r²SCAN predicts that TiSnP2N6 (space group Imm2, #44) has a volume of 13.3 Å³ per atom. PET-OMAD-S (machine-learned potential) predicts that Sn4AsP3 (space group Pm-3m) has a volume of 21.5 Å³ per atom. RPBE predicts that InGaAl2As2Sb2 (space group Pm) has a volume of 29.1 Å³ per atom. LDA gives Ta2PdS6 (space group C2/m, #12) a volume of 18.0 Å³ per atom. Experiment gives it a volume of 19.25 Å³/atom (diffraction).